Calculated properties

Q: What does r2SCAN give for orthorhombic V2MoO8 (#35) (biaxial ε∥ = +1%, (010) plane)?
A: The cell volume per atom is 13.2 Å3/atom.
Experiment gives unstrained V2MoO8 (Cmm2) a volume of 13.18 Å³/atom (diffraction).

Task: estimate the PBEsol result for trigonal Fe3Ir2Ni5 (#156) (under uniaxial strain of +3% in the [0001] direction).
Answer: cell volume per atom 11.8 Å3/atom

Task: estimate the MACE-MPA-0 (machine-learned potential) result for tetragonal Cu12Zn3Sn (#123) (at p = 8 GPa).
Answer: cell volume per atom 12.2 Å3/atom

Q: What does MACE-MPA-0 (machine-learned potential) give for tetragonal WPd2Pt (#139) (biaxial ε∥ = +1.5%, (001) plane)?
A: The cell volume per atom is 15.5 Å3/atom.

Q: What does PET-MAD-S 1.6 (machine-learned potential) give for cubic hafnium metal (#229)?
A: The cell volume per atom is 22.1 Å3/atom.
As measured, Hf (P63/mmc) has a volume of 22.38 Å³/atom (diffraction).

Task: estimate the r2SCAN result for cubic perovskite SrFeO3 (Pm-3m).
Answer: cell volume per atom 11.3 Å3/atom

Q: What does SevenNet-l3i5 (machine-learned potential) give for trigonal Mo2IrO6 (#164) (remark: not the ground state; doubtful: it relaxed to a cell whose proportions differ from the given one's by over 8%)?
A: The cell volume per atom is 10.7 Å3/atom.

Q: What does PBEsol give for hexagonal Pt5Si (#189)?
A: The cell volume per atom is 14.7 Å3/atom.

Q: What does OFR2 give for hexagonal CaRh3Ge2 (#191)?
A: The cell volume per atom is 16.9 Å3/atom.

Q: What does r2SCAN give for hexagonal Nb4GaC2P (#187) (at p = 4.5 GPa)?
A: The cell volume per atom is 13.8 Å3/atom.

Q: What does r2SCAN give for V2Cr3 (I4/mmm) (-2% biaxial strain in the (001) plane)?
A: The cell volume per atom is 11.6 Å3/atom.

Q: What does rev-vdW-DF2 give for monoclinic SnGe2SSe5 (#8)?
A: The cell volume per atom is 23.7 Å3/atom.

Task: estimate the HSE06 result for orthorhombic Ca2Nb2SnGe (#63) (under uniaxial strain of -0.5% in the [010] direction).
Answer: cell volume per atom 23.5 Å3/atom

Task: estimate the LDA result for cubic Pd3In (#221).
Answer: cell volume per atom 15.2 Å3/atom

Task: estimate the HSE06 result for rhombohedral MgIn2CdCl6 (#146).
Answer: cell volume per atom 26.4 Å3/atom

Q: What does SevenNet-l3i5 (machine-learned potential) give for rhombohedral Rh3Al4 (#166)?
A: The cell volume per atom is 15.0 Å3/atom.

Q: What does AM05 give for triclinic Sr2Se3 (#2)?
A: The cell volume per atom is 29.6 Å3/atom.

Q: What does LDA give for rhombohedral InGaSSe (#160) (biaxial ε∥ = -1.6%, (0001) plane)?
A: The cell volume per atom is 23.7 Å3/atom.

Q: What does PBEsol give for rhombohedral Mn2CrSnS6 (#146)?
A: The cell volume per atom is 17.7 Å3/atom.

Q: What does LC-ωPBE give for LiHF2 (R-3m)?
A: The cell volume per atom is 8.5 Å3/atom.

Q: What does r2SCAN give for tetragonal CuAgP2N4 (#82)?
A: The cell volume per atom is 10.3 Å3/atom.

Task: estimate the r2SCAN result for tetragonal Fe6Pt3PdNi2 (#123).
Answer: cell volume per atom 13.0 Å3/atom

Q: What does PBE0-1/3 give for cubic SrMnIn3 (#221)?
A: The cell volume per atom is 28.7 Å3/atom.

Q: What does r²SCAN+D3(BJ) give for orthorhombic Au2GeSe3 (#36) (biaxial ε∥ = -0.75%, (100) plane)?
A: The cell volume per atom is 25.6 Å3/atom.

Task: estimate the PBEsol result for monoclinic CsRb2I3Br6 (#12).
Answer: cell volume per atom 37.2 Å3/atom

Task: estimate the r2SCAN result for TaNi2B4 (Immm).
Answer: cell volume per atom 8.6 Å3/atom

Task: estimate the HSE06 result for Sr3TiSnO7 (I4mm).
Answer: cell volume per atom 13.5 Å3/atom

Task: estimate the MACE-MPA-0 (machine-learned potential) result for tetragonal BaAuZn2Pb (#107).
Answer: cell volume per atom 26.2 Å3/atom

Task: estimate the PBEsol result for rhombohedral Co3Pt2Fe3 (#166).
Answer: cell volume per atom 12.3 Å3/atom

Task: estimate the TM result for hexagonal La2PdCuGe2 (#187).
Answer: cell volume per atom 22.0 Å3/atom

Task: estimate the GFN1-xTB (tight binding) result for trigonal AlB5N6 (#156) (biaxial ε∥ = -1.2%, (10-10) plane).
Answer: cell volume per atom 6.6 Å3/atom

Q: What does PBEsol give for monoclinic LaIn2BiTe4 (#10)?
A: The cell volume per atom is 33.6 Å3/atom.